Within rev-vdW-DF2, a neutral Te vacancy (V_Te) in ordered W0.75Mo0.25S1.5Te0.5 (P-6m2) (supercell of 36 atoms) is found to have a calculated gap between filled and empty levels of 0.000 eV.
Within r2SCAN, bcc In is found to have a density of states within about 0.4 eV of the Fermi level of 0.482 states/eV per atom.
The (11-20) facet of mercury bismuth arsenide HgBiAs (R3m) (8.0 Å thick) was studied in HSE12s+SOC, where its calculated smallest direct gap equals 1.046 eV.
Within PBEsol, intermetallic Fe2Co3PdPt (Cm) is found to have a density of 11.57 g/cm³, a mean distance to the nearest neighbour of 2.502 Å, a lattice constant a of 8.128 Å, a lattice constant b of 3.648 Å, a lattice constant c of 5.777 Å and a β of the conventional cell of 98.73 °.
The (100) facet of niobium manganese phosphide NbMn4P2 (P42/mnm) (10.0 Å thick) was studied in r2SCAN (remark: doubtful), where its work function equals 3.87 eV.
Within B3PW91, Ti substituting for Ga (site 2 of 3) in InGa5Sb6 (P2) (1 in 10) is found to have a calculated widest gap near the Fermi level of 1.018 eV, a calculated gap between filled and empty levels of 1.018 eV, a net spin moment of the cell of 1 μB and a largest spin moment on one atom of 0.906 μB.
Within PBEsol, the (010) surface of orthorhombic CoSe2 (Pnnm) (14.3 Å film) is found to have a work function of 5.09 eV.
Within mBEEF, La2NiAgZn (P21/m) (remark: doubtful: it includes the strain energy of another functional's geometry) is found to have an energy of formation of -0.39 eV per atom.
Within HSE06, Y substituting for Sr in Na2SrO2 (P-3m1) (1 in 6) is found to have a calculated widest gap near the Fermi level of 3.448 eV and a calculated gap between filled and empty levels of 0.000 eV.
intermetallic La2Cu3ZnSn4 (P-4m2) was studied in r2SCAN-L, where its volume equals 22.0 Å³ per atom.
Within r2SCAN+D4, the (11-20) surface of NiAs-type AlP (P63/mmc) (7.2 Å film) is found to have an electron affinity of 5.88 eV.
Within HSE06, the (11-20) surface of NaLi4NBr2 (R-3m) (7.6 Å film) is found to have an electron affinity of 1.87 eV.
Within PBEsol, the intermetallic Fe5Ir(010) surface (Cmmm) (4.3 Å thick) is found to have a net moment of 2.60 μB per atom.
the Ac1 Br2 I1(010) surface (Cmcm) (12.2 Å thick) was studied in r2SCAN, where its surface energy equals 0.09 J/m².
Within MACE-MPA-0 (machine-learned potential), a neutral Mo vacancy (Vac_Mo) (site 1 of 4) in vanadium molybdenum nitride V3Mo5N8 (P2/m) (32-atom cell, chemical potentials of the pure elements) is found to have a defect formation energy of 1.39 eV.
Ge substituting for N (site 4 of 6) in SrMoN3 (P1) (1 in 18) was studied in r2SCAN, where its net spin moment of the cell equals 1 μB and its largest spin moment on one atom equals 0.286 μB.
intermetallic Mg2Hf2Pt3 (Cm) was studied in rev-vdW-DF2, where its density of states within about 0.4 eV of the Fermi level equals 0.376 states/eV per atom.
A substitutional Zn impurity at the Ga site (Zn_Ga) in Ga1 Ge1 In1 Te3 (P3m1) (1 of 4 replaced) was studied in HSE06 (remark: doubtful: it includes the strain energy of another functional's geometry), where its substitution energy equals -0.10 eV.
Within PBEsol, a substitutional Os impurity at the Fe site (Os_Fe) in intermetallic FeRh4 (I4/mmm) (1 of 5 replaced) (remark: not the ground state) is found to have a density of states within about 0.4 eV of the Fermi level of 1.280 states/eV per atom, a spin polarisation near the Fermi level of 2.36 %, a net spin moment of the cell of 9.313 μB and a largest spin moment on one atom of 2.404 μB.
Zn substituting for Cu in Sr2Cu2CoO2S2 (I4/mmm) (1 in 8) was studied in vdW-DF2, where its density of states within about 0.4 eV of the Fermi level equals 0.254 states/eV per atom, its spin polarisation near the Fermi level equals -62.22 %, its net spin moment of the cell equals 4.03 μB and its largest spin moment on one atom equals 0.930 μB.
Within r2SCAN, the (110) surface of anatase TiO2 (I41/amd) (4.0 Å film) is found to have a calculated smallest direct gap of 2.251 eV. Measurements on bulk TiO2 (anatase, I41/amd) find a smallest direct gap of 3.98 eV (experiment quoted from earlier work).
Within PBEsol+DMFT, a neutral Si-on-Au antisite in Pd2AuSi4 (R-3m) (28-atom cell) is found to have a largest lasting moment of a d shell in the paramagnet of 0.028 μB and a largest instantaneous moment of a d shell of 0.791 μB.
the vanadium hafnium selenide VHf2Se6 (P-31m) was studied in HSE06, where its density of states within about 0.4 eV of the Fermi level equals 0.270 states/eV per atom, its spin polarisation near the Fermi level equals 42.42 % and its largest spin moment on one atom equals 1.753 μB.
Within PET-OMat-S (machine-learned potential), Ca1 Pb4 Se4 Te1 (I4/m) is found to have a shear modulus (Hill average) of 22.56 GPa, a Young's modulus (Hill average) of 57.78 GPa, an elastic constant C11 of 93.46 GPa, an elastic constant C12 of 24.85 GPa, an elastic constant C13 of 13.46 GPa and an elastic constant C33 of 104.8 GPa.
The (110) surface of TiMnRuAl (F-43m) (4.2 Å film) was studied in PBEsol+SOC (remark: doubtful), where its work function equals 4.47 eV.
Within HSE06, a neutral Cu vacancy (V_Cu) in calcium copper platinum oxide CaCuPtO4 (Imma) (supercell of 28 atoms) (remark: doubtful) is found to have a calculated widest gap near the Fermi level of 0.923 eV.
the ordered PbSe0.5Te0.5(101) surface (P4/nmm) (8.4 Å thick) was studied in HSE12, where its ionization potential equals 4.79 eV.
Within HSE06, the intermetallic DyAu2In(110) surface (Fm-3m) (4.9 Å thick) (remark: doubtful: it includes the strain energy of another functional's geometry) is found to have a surface energy of 0.00 J/m².
TaV5Cr2 (I4/mmm) was studied in PBEsol, where its density equals 8.573 g/cm³, its mean distance to the nearest neighbour equals 2.538 Å, its lattice constant a equals 4.163 Å, its lattice constant c equals 12.06 Å, its mean distance from V to its 8 nearest neighbours equals 2.584 Å and its mean distance from Ta to its 8 nearest neighbours equals 2.633 Å.
TaNbIr4 (P1) was studied in r2SCAN, where its volume equals 15.4 Å³ per atom.
BaMgPtGe2 (I-4m2) was studied in HSE03, where its density of states within about 0.2 eV of the Fermi level equals 0.346 states/eV per atom.
A neutral In antisite on the Sb site (In_Sb) (site 3 of 3) in ordered In0.6Al0.4Sb (Cm) (30-atom cell, chemical potentials of the pure elements) was studied in vdW-DF-cx (remark: doubtful: it includes the strain energy of another functional's geometry), where its defect formation energy equals 1.67 eV.